Benchmark for Yb2Cu2O5 (Pna21)

Volume: calculated: r²SCAN 12.59 Å³/atom | lab: 12.65 Å³/atom (diffraction)